Simulation summary

NbOI2 in C2, freestanding sheet, 2L by HSE06@PBE -> ionization energy 5.49 eV
CsBe2BO3F2 in R32, neutral cesium self-interstitial (Cs_i), periodic cell with 36 atoms by DFT (r2SCAN) -> theoretical widest gap near the Fermi level 4.394 eV, theoretical gap between filled and empty levels 1.983 eV; vs experiment: undoped CsBe2BO3F2 (R32): optical gap = 8.23 eV (UV absorption edge)
Sn6C5Ge in P3m1, nitrogen at the carbon position (N_C) (site 5 of 5), site fraction 1/15 by r2SCAN+rVV10 -> density of states within about 0.4 eV of the Fermi level 0.214 states/eV per atom
bcc Fe in Im-3m, (110) surface, 4.0 Å film by MEAM (force field) -> surface energy 2.34 J/m²; vs experiment: Fe (bcc, Im-3m): mean surface energy = 2.1 J/m²
Li4H4SeSO10 in P1 by MACE-MPA-0 (machine-learned potential) -> bulk modulus 32 GPa
hcp Ni in P63/mmc by DFT-LDA -> density of states within about 0.2 eV of the Fermi level 2.023 states/eV per atom, mean Fermi velocity 2.090 10⁵ m/s, spin polarisation near the Fermi level -82.21 %, largest spin moment on one atom 0.586 μB; vs experiment: Ni (Fm-3m): ordered moment = 0.6 μB (for Ni, reduced to saturation at 0 K)
SiGeO4 in Cmmm, (100) surface, slab thickness = 12.3 Å by optB88-vdW -> electron affinity 5.89 eV
MgO, (001) film, about 8 Å thick, with Zn for the outermost Mg by DFT (r2SCAN) -> ionization energy 5.00 eV
hcp Pd in P63/mmc, (0001) surface, slab thickness = 11.4 Å by optB86b-vdW -> work function 5.55 eV; vs experiment: Pd (Fm-3m): work function = 5.12 eV (given as chemical potential of solid metal)
NbW3S8 in Pmm2, Te substituting for S (site 3 of 4), 1 in 16 by DFT-LDA -> density of states within about 0.4 eV of the Fermi level 0.250 states/eV per atom
NbAs2 in C2/m, (100) surface, slab thickness = 8.1 Å by DFT (PBE) -> density of states within about 0.2 eV of the Fermi level 0.470 states/eV per atom
ScInN2 in C2/m by DFT-LDA (remark: doubtful: it includes the strain energy of another functional's geometry) -> formation energy -1.14 eV per atom
NaAg2Al3O6 in C2/m by PBE0 -> theoretical band gap 3.70 eV
Co2Ni2Cu, (001) slab, film thickness ~12 Å, plane indexed on the ordered lattice, Ru replacing the outermost Co atoms by DFT (PBEsol) -> density of states within about 0.2 eV of the Fermi level 1.276 states/eV per atom, spin polarisation near the Fermi level -38.10 %, largest spin moment on one atom 1.701 μB
MnFe in P4/mmm by MEAM (force field) -> volume 12.1 Å³ per atom
Ga4Al4P3As5 in Pm, germanium at the phosphorus position (Ge_P) (next to 2 Al and 2 Ga), site fraction 1/6 by DFT (r2SCAN) -> theoretical widest gap near the Fermi level 1.137 eV, theoretical gap between filled and empty levels 0.000 eV
Ta2W2TiC5 in I4/mmm, (110) surface, slab thickness = 6.6 Å by PET-MAD-S 1.6 (machine-learned potential) -> surface energy 1.20 J/m²
SnSi4C2Ge3 in Cm by PET-OMAD-S (machine-learned potential) -> shear modulus (Hill average) 61.00 GPa, Young's modulus (Hill average) 152.4 GPa, Poisson's ratio (Hill average) 0.249, Vickers hardness (empirical estimate) 9.212 GPa, longitudinal speed of sound in a polycrystal 6.352 km/s, transverse speed of sound in a polycrystal 3.670 km/s
ε-Cu3Sb in Pmmn, (100) surface, 6.4 Å film by DFT (PBE) -> surface energy 0.68 J/m²
InAs, (110) surface, slab thickness = 4.3 Å by hybrid DFT (HSE06) -> ionization energy 5.48 eV; vs experiment: ionisation energy = 5.31 eV (single crystal, (110) face, 2.5e+15 carriers per cm³, 300 K, photoelectric emission)
SnSSe in P21/m, sheet, 2 layers by DFT-LDA -> ionization energy 6.29 eV
AuCrO2 in R-3m, (11-20) surface, slab thickness = 4.6 Å by vdW-DF-C09 -> largest spin moment on one atom 2.928 μB
CsTlSnCl6 in F-43m by DFT (PBEsol) -> volume 28.6 Å³ per atom
CdZnSe2 in R3m, (11-20) surface, slab thickness = 8.3 Å by DFT (PBEsol) -> surface energy 0.32 J/m²